We ran revPBE on Sr3Mo2O7 (space group I4/mmm) (on the lattice of Sr3V2O7) and found that its density of states within about 0.4 eV of the Fermi level is 0.361 states/eV per atom.

We ran PBEsol on a sheet of VSn2S6 (+2% biaxial strain in its plane) (remark: doubtful) and found that its calculated band gap is 0.0 eV.

We ran EAM (force field) on Pt (space group Fm-3m) and found that its shear modulus (Hill average) is 62.13 GPa, its Young's modulus (Hill average) is 173.6 GPa, its elastic constant C11 is 341.8 GPa, its elastic constant C12 is 250.0 GPa and its elastic constant C44 is 76.08 GPa. Experimentally, it has a shear modulus of 63.7 GPa (fcc), a Young's modulus of 168 GPa (293 K), a C11 of 346.7 GPa (cubic, single crystal), a C12 of 251 GPa (fcc) and a C44 of 77 GPa (fcc).

When vanadium iron nitride (VFeN2) (space group #115) is calculated with PBEsol, the density of states within about 0.2 eV of the Fermi level is 0.771 states/eV per atom, the mean Fermi velocity is 2.232 10⁵ m/s, the spin polarisation near the Fermi level is -0.91 % and the largest spin moment on one atom is 0.317 μB.

We ran r2SCAN on wurtzite ZnTe (space group P63mc) and found that its volume is 29 Å³/atom. In the lab, ZnTe (P63mc) shows a volume of 27.59 Å³/atom (diffraction).

We ran MACE-MPA-0 (machine-learned potential) on HfNbAlC (space group P-3m1) and found that its volume is 16 Å³/atom.

We ran rev-vdW-DF2 on iron niobium selenide (FeNbSe4) (space group #187) and found that its magnetic moment is 0.3 μB/atom.

When Li2AgSbBr6 (space group #225) is calculated with PBEsol, the formation energy is -0.8 eV/atom.

We ran r2SCAN on Ta2Nb4AsP5 (space group #8) (+2% [010] uniaxial strain) and found that its lattice constant a is 11.90 Å, its lattice constant b is 3.409 Å, its lattice constant c is 10.02 Å, its density is 8.202 g/cm³, its mean distance to the nearest neighbour is 2.544 Å and its shortest distance from Ta to its first shell of neighbours is 2.538 Å.

When Cd8SSe7 (space group Pm) is calculated with LDA, the volume is 27 Å³/atom.

We ran LDA on Y2Ga2AlInN6 (space group #1) (+0.75% [001] uniaxial strain) and found that its longest distance from Y to its first shell of neighbours is 2.327 Å and its mean transverse strain is -0.284 %.

When CoBC (space group #187) (pressure: 6 GPa) is calculated with PBE, the magnetic moment is 0.5 μB/atom.